According to r2SCAN, IrGa<sub>3</sub> (space group P6<sub>3</sub>/mmc, no. 194) has a formation energy from the elements of -0.3 eV atom⁻¹. Experimentally, IrGa3 (P42/mnm) has a formation enthalpy of -165 kJ/mol (298 K, direct synthesis calorimetry).
At the HSE06 level, KSnGeH (space group P3m1, no. 156) shows a formation energy from the elements of -0.1 eV atom⁻¹.
According to r2SCAN+rVV10, Li<sub>2</sub>RhIr (space group Pnma, no. 62) has a formation energy from the elements of -0.2 eV atom⁻¹.
According to r2SCAN, BaHfN2 (space group P4/nmm) has a formation energy from the elements of -1.6 eV atom⁻¹.
At the r2SCAN level, Ga<sub>3</sub>AsP<sub>2</sub> (space group Imm2, no. 44) shows a formation energy from the elements of -0.5 eV atom⁻¹.
At the r2SCAN level, Lu2Ni2Zn15 (space group R-3m) shows a formation energy from the elements of -0.2 eV atom⁻¹.
According to r2SCAN+rVV10, SbSI (space group F-43m) has a formation energy from the elements of -0.3 eV atom⁻¹. Measurements on SbSI (phase not stated) find a formation enthalpy of -25.4 kcal/mol (vapour pressure measurement).
According to r2SCAN, LiCuS<sub>4</sub> (space group Pna2<sub>1</sub>, no. 33) has a formation energy from the elements of -0.4 eV atom⁻¹.
At the r2SCAN level, MgBeAs<sub>2</sub> (space group C2/m, no. 12) shows a formation energy from the elements of -0.3 eV atom⁻¹.
At the r2SCAN level, Sb<sub>2</sub>SeS<sub>2</sub> (space group P3m1, no. 156) shows a formation energy from the elements of -0.2 eV atom⁻¹.
At the r2SCAN+rVV10 level, Hf<sub>4</sub>Al<sub>11</sub>Si (space group Pmmm, no. 47) shows a formation energy from the elements of -0.4 eV atom⁻¹.
According to r2SCAN, calcium metaborate (space group C2/c, no. 15) has a formation energy from the elements of -2.9 eV atom⁻¹. Experimentally, CaB2O4 (orthorhombic, Pbcn) has a formation enthalpy of -2031 kJ/mol.
At the r2SCAN+rVV10 level, CaMgNiH<sub>4</sub> (space group P2<sub>1</sub>3, no. 198) shows a formation energy from the elements of -0.5 eV atom⁻¹.
According to r2SCAN+D4, MoS2 (space group P63/mmc) has a formation energy from the elements of -1.0 eV atom⁻¹. In the lab, MoS2 (P63/mmc) shows a formation enthalpy of -276 kJ/mol.
At the r2SCAN+rVV10 level, potassium germanium iodide (space group Pna2<sub>1</sub>, no. 33) shows a formation energy from the elements of -0.9 eV atom⁻¹.
At the r2SCAN+rVV10 level, Li<sub>2</sub>BaSnS<sub>4</sub> (space group I-42m, no. 121) shows a formation energy from the elements of -1.5 eV atom⁻¹.
At the r2SCAN level, Ba<sub>4</sub>GeTe<sub>2</sub> (space group Cc, no. 9) shows a formation energy from the elements of -1.5 eV atom⁻¹.
At the r2SCAN level, CoNiBeSi (space group F-43m) shows a formation energy from the elements of -0.5 eV atom⁻¹.
According to r2SCAN+D4, Al<sub>2</sub>(CN<sub>2</sub>)Br<sub>4</sub> (space group C2/m, no. 12) has a formation energy from the elements of -0.9 eV atom⁻¹.
At the r2SCAN+rVV10 level, MoIn<sub>4</sub>S<sub>2</sub> (space group P3m1, no. 156) shows a formation energy from the elements of -0.4 eV atom⁻¹.
According to r2SCAN+rVV10, HfSnTe4 (space group Pmn21) has a formation energy from the elements of -0.5 eV atom⁻¹.
According to PBEsol, BaPdH<sub>2</sub> (space group P4/mbm, no. 127) has a formation energy from the elements of -0.6 eV atom⁻¹.
At the r2SCAN level, half-Heusler LiInSn shows a formation energy from the elements of -0.3 eV atom⁻¹.
According to r2SCAN+rVV10, Li<sub>2</sub>HgBr<sub>2</sub> (space group I4/mmm, no. 139) has a formation energy from the elements of -1.3 eV atom⁻¹.